Calculated properties

[HSE] Pt3Rh6MoCr2 (space group C2/m, No. 12): volume = 14 Å³/atom
[r²SCAN] ZrHf2Sc9 (space group Immm, No. 71), under uniaxial strain of -1.5% in the [010] direction: volume = 24 Å³/atom
[PET-OMat-S (machine-learned potential)] HgNa2Br2I2 (space group P1, No. 1): volume = 43 Å³/atom
[GGA-PBEsol] SnNi5 (space group Cmmm, No. 65): volume = 12 Å³/atom
[r²SCAN+SOC] CuSrTeF (space group P4/nmm, No. 129), under uniaxial strain of -2.4% in the [100] direction: volume = 21 Å³/atom
[GGA-PBEsol] Hg4SiGe3Te4 (space group P3m1, No. 156), under biaxial strain of -2.25% in the (0001) plane: volume = 25 Å³/atom
[GGA-PBEsol] TaTi3N2 (space group Imm2, No. 44): volume = 13 Å³/atom
[PET-OMat-S (machine-learned potential)] Ga2ScN3 (space group Immm, No. 71): volume = 10 Å³/atom
[rVV10] Pb2Tl2S3 (space group C2/m, No. 12), under biaxial strain of +2% in the (001) plane: volume = 30 Å³/atom
[r²SCAN+rVV10] Au3W (space group P63/mmc, No. 194): volume = 17 Å³/atom
[r²SCAN0] Al3InP2As2 (space group R3m, No. 160): volume = 23 Å³/atom
[optB88-vdW] Ni2Sr2Si5Ge (space group Amm2, No. 38), pressurized to 6 GPa: volume = 17 Å³/atom
[rVV10] TiAsPS6 (space group R3, No. 146): volume = 23 Å³/atom
[HSE] Mg2AgGaTe4 (space group I-42m): volume = 32 Å³/atom
[r²SCAN] Cd3Hg2Se5 (space group I-4m2): volume = 29 Å³/atom
[LAK] AgPtY2 (space group Fm-3m, No. 225): volume = 23 Å³/atom
[LDA] InSeO3F (space group P21/m): volume = 14 Å³/atom
[rVV10] zirconium triselenide (space group P21/m, No. 11), under uniaxial strain of +2% in the [010] direction: volume = 25 Å³/atom; vs lab value: unstrained ZrSe3 (P21/m): volume 23.74 Å³/atom (diffraction)
[PET-MAD-S 1.6 (machine-learned potential)] InZn2N (space group P63/mmc, No. 194): volume = 15 Å³/atom
[GGA-PBEsol] Y4N2BrCl5 (space group Cm): volume = 23 Å³/atom
[AM05] ZnCd4Se5 (space group I-4m2, No. 119): volume = 28 Å³/atom
[HSE] Cd2Cu2SiGe (space group P-6m2): volume = 17 Å³/atom
[GGA-PBEsol] Al4NP3 (space group Amm2, No. 38), pressurized to 12 GPa: volume = 16 Å³/atom
[MACE-MPA-0 (machine-learned potential)] HfZn5 (space group Cmmm): volume = 16 Å³/atom
[r²SCAN] Au2PdLa (space group R3m, No. 160): volume = 22 Å³/atom
[r²SCANh] Mg2Pb2SnS5 (space group R3m), at 2 GPa: volume = 22 Å³/atom
[LDA] antiperovskite ZnNi3C: volume = 10 Å³/atom
[HSE] InCa2IO6 (space group R3, No. 146): volume = 15 Å³/atom
[r²SCAN] Mo3WN4 (space group Cmm2, No. 35): volume = 10 Å³/atom
[LDA] AlCuNi2 (space group Fmmm, No. 69): volume = 11 Å³/atom
[GGA-PBEsol] Na2AgCl3 (space group Immm), -1% biaxial strain in the (001) plane: volume = 21 Å³/atom
[PET-MAD-S 1.6 (machine-learned potential)] Ca6Se3O2 (space group C2/m, No. 12), under biaxial strain of -1% in the (001) plane: volume = 22 Å³/atom